Calculated properties

| Formula | Space group | System | Theory | Remark | V/N [Å3/atom] | expt. |
|---|---|---|---|---|---|---|
| Au2GaSn2 | Cmc2_1 | uniaxially strained by -1.2% along [010] | HSE | - | 24.2 | - |
| Hg2Cd6S7Se | P3m1 | - | MACE-MPA-0 (machine-learned potential) | - | 27.0 | - |
| MgS | P3m1 | - | r²SCAN | - | 22.7 | MgS (Fm-3m): volume 17.61 Å³/atom (diffraction) |
| C18H4Cl4N4S4 | P-1 | at 1.5 GPa | r²SCAN+D3(BJ) | - | 12.4 | C18H4Cl4N4S4 (P-1) at ambient pressure: volume 13.47 Å³/atom (93 K, diffraction) |
| Ba4NiP | P2/m | - | SG4 | - | 44.6 | - |
| Ca2AlGaN2 | Ima2 | - | r²SCAN | - | 16.0 | - |
| Ta2W3N5 | Amm2 | - | PET-OMat-S (machine-learned potential) | - | 10.6 | - |
| BaZrN2 | R-3m | - | GGA-PBEsol | - | 15.5 | - |
| ordered Rb1.5Na0.5S | P-4m2 | - | GGA-PBEsol | - | 34.4 | - |
| LaYCN2O2 | P3m1 | - | SevenNet-0 (machine-learned potential) | - | 15.5 | - |
| InGaNSb | P3m1 | at 12 gigapascals | r²SCAN | - | 17.7 | - |
| Rh2Co3 | I4/mmm | at 4 gigapascals | MACE-MPA-0 (machine-learned potential) | - | 12.2 | - |
| VB3 | R-3m | - | GGA-PBEsol | - | 7.7 | - |
| tellurium (Te) | P3_121 | uniaxially strained by +1.2% along [0001] | TPSSh | - | 35.0 | unstrained Te (P3121): volume 33.99 Å³/atom (diffraction) |
| RbKSrCr2O8 | R3m | - | SevenNet-0 (machine-learned potential) | - | 16.5 | - |
| Co2Au2GaSb | P-6m2 | - | GGA-PBEsol | - | 14.9 | - |
| indium monobismuthide (InBi) | P4/nmm | uniaxially strained by -1% along [110] | GGA-PBEsol | doubtful: it relaxed to a cell whose proportions differ from the given one's by over 8% | 29.1 | unstrained InBi (P4/nmm): volume 29.88 Å³/atom (diffraction) |
| MgCo2Sn | P4/mmm | - | HSE | - | 13.6 | - |
| Co5Pd4 | I4/mmm | - | EAM (force field) | - | 13.0 | - |
| Y3Ru2In | P4/mmm | - | PET-MAD-S 1.6 (machine-learned potential) | - | 21.7 | - |
| CuSnS3 | P21/m | - | rev-vdW-DF2 | - | 22.4 | - |
| WRuCu | I4mm | (110) biaxial strain, ε = +2% | MACE-MPA-0 (machine-learned potential) | - | 14.1 | - |
| RbTaCl6 | C2/m | - | PET-OMat-S (machine-learned potential) | - | 32.5 | - |
| Sc2VSi2 | C2/m | - | GGA-PBE | - | 17.7 | - |